First-principles data

## TlSrBr3 (R3c)
BEEF-vdW results
theoretical band gap: 4.1 eV

## BaSrCd2F8 (Cm)
AK13 results
theoretical band gap: 6.1 eV

## Gd2Si2O7 (C2/m), under 10 GPa
DD-r²SCANH results
theoretical band gap: 7.7 eV

## Pb3ZnS2Se2 (R3m), in the Pb3CdS2Se2 lattice
HSE06 hybrid DFT results
theoretical band gap: 1.2 eV

## TiVInC (P6_3mc)
HSE06 hybrid DFT results
theoretical band gap: 0.0 eV

## C2ClNO (P-1), at 1.5 GPa
r²SCAN+D3(BJ)-ATM results
theoretical band gap: 3.4 eV

## Fe3GaSi2 (P6/mmm), ε_biax = -1.6% in the (0001) plane
TM results
theoretical band gap: 0.0 eV

## PtPdSi4 (P4/mmm)
HISS results
theoretical band gap: 0.0 eV

## BaSnSSe (Pmm2), in the SrSnSSe lattice
WC results
theoretical band gap: 0.3 eV

## InAsS4 (I-4)
PBEsol+D3(BJ) results
theoretical band gap: 1.9 eV

## Ti2InN (R3m), in the Hf2InN lattice
DFT-LDA results
theoretical band gap: 0.0 eV
experiment: unstrained Ti2InN (Cr2AlC type, P63/mmc): band gap 0 eV (a metal, no gap)

## Zn4CdS5 (I-4m2)
TASK results
theoretical band gap: 3.4 eV
experiment: Zn4CdS5 (alloy, F-43m): band gap 3.25 eV (film, 190 nm, optical absorption)

## Al4N3P (Pm), +3% biaxial strain in the (001) plane
vdW-DF-cx results
theoretical band gap: 0.6 eV

## D0a NbNi3, ε_biax = -0.8% in the (010) plane
HSE06 hybrid DFT results
theoretical band gap: 0.0 eV

## Bi6WO12 (R-3), +1.5% [1-100]/[11-20] shear strain
B1WC results
theoretical band gap: 3.4 eV

## GaAl3N2Sb2 (Cmm2)
HSE06 hybrid DFT results
theoretical band gap: 0.0 eV

## rock-salt BaO (Fm-3m), +1% biaxial strain in the (110) plane
DFT (PBEsol) results
theoretical band gap: 1.9 eV
experiment: unstrained BaO (Fm-3m): band gap 3.9 eV

## PbO2 (Pnnm), under 4.5 GPa
HSE06 hybrid DFT results
theoretical band gap: 0.5 eV
experiment: PbO2 (β, P42/mnm) at ambient pressure: optical gap 1.7 eV

## MgLu2GeO6 (R3), ε_biax = +2.4% in the (0001) plane
revPBE0 results
theoretical band gap: 6.4 eV

## LuScSi2O7 (C2)
HSE06 hybrid DFT results
theoretical band gap: 6.7 eV

## Be2Zn2Te3Se (C2)
PBEsol+D3 results
theoretical band gap: 1.9 eV

## CuGeF6 (P-1), ε_biax = -1% in the (001) plane
WC results
remark: doubtful: the gap is so narrow that the bands may be crossed or inverted
theoretical band gap: 0.1 eV

## TiNbCoSi2 (I-4m2), under 2.5 GPa
DFT-LDA results
theoretical band gap: 0.0 eV

## CaCAs2 (R-3m)
r2SCAN meta-GGA results
theoretical band gap: 0.8 eV